Computed values

| compound | space group | system | theory | volume [Å³/atom] | experiment |
|---|---|---|---|---|---|
| monoclinic Ti4GaSn | C2/m, No. 12 | - | PET-OMAD-S (machine-learned potential) | 16.8 | - |
| tetragonal ZrS | P4/nmm, No. 129 | +2% isotropic strain within the (001) plane | LDA | 17.4 | unstrained ZrS (P4/nmm): volume = 19.88 Å³/atom (diffraction) |
| orthorhombic SrAl2Se4 | Cccm, No. 66 | - | r2SCAN | 27.1 | - |
| cubic CoGe2 | Fm-3m, No. 225 | - | PBEsol | 14.6 | - |
| monoclinic MgCdSnSe2S | Cm, No. 8 | - | r2SCAN | 22.8 | - |
| Zn2In | Cmcm | - | LDA | 17.3 | - |
| orthorhombic CsPS3 | Immm, No. 71 | - | PBEsol | 29.8 | - |
| tetragonal VPdGa2 | P4/mmm, No. 123 | - | PBEsol | 13.9 | - |
| Zr2MoC2N | P-3m1 | - | OFR2 | 11.7 | - |
| tetragonal Mg3Cu2Tl | P4/mmm, No. 123 | - | r2SCAN | 18.2 | - |
| monoclinic Cs2KLa3TeSe5 | Cm, No. 8 | - | PET-MAD-S 1.6 (machine-learned potential) | 36.1 | - |
| CrB-type YGe | - | uniaxial strain ∥ [100]: -2.4% | r2SCAN | 22.5 | - |
| Nb5Ta2 | R-3m | - | TM | 17.9 | - |
| α-BeSO4 | - | - | MS2 | 11.7 | volume = 11.59 Å³/atom (diffraction) |
| orthorhombic Ti2MoAl3 | Cmmm, No. 65 | - | r2SCAN+SOC | 15.6 | - |
| tetragonal HfPdIn2 | P4/mmm, No. 123 | - | PBEsol+SOC | 18.9 | - |
| orthorhombic ordered ZnSe0.25Te0.75 | Pmm2, No. 25 | - | PET-MAD-S 1.6+D3(BJ) (machine-learned potential) | 26.5 | - |
| beta-TeO3 | - | uniaxial strain ∥ [0001]: -1.6% | PET-OMat-S (machine-learned potential) | 12.1 | unstrained TeO3 (R-3c): volume = 11.27 Å³/atom (diffraction) |
| hexagonal Lu4SnC2Bi | P-6m2, No. 187 | - | HSEsol | 20.4 | - |
| cubic NbNi5 | F-43m, No. 216 | under 4 GPa pressure | PET-OMat-S (machine-learned potential) | 11.7 | - |
| tetragonal TiSi3C4 | P-4m2, No. 115 | under 8 GPa pressure | r2SCAN | 10.6 | - |
| Ni4AuCuSn2 | Amm2 | - | PBEsol | 13.6 | - |
| tetragonal W4Nb7Mo | I4/mmm, No. 139 | - | PBEsol | 16.6 | - |
| tetragonal Zn2SiO4 | I-42m, No. 121 | - | LDA+U | 11.1 | Zn2SiO4 (R-3): volume = 12.52 Å³/atom (diffraction) |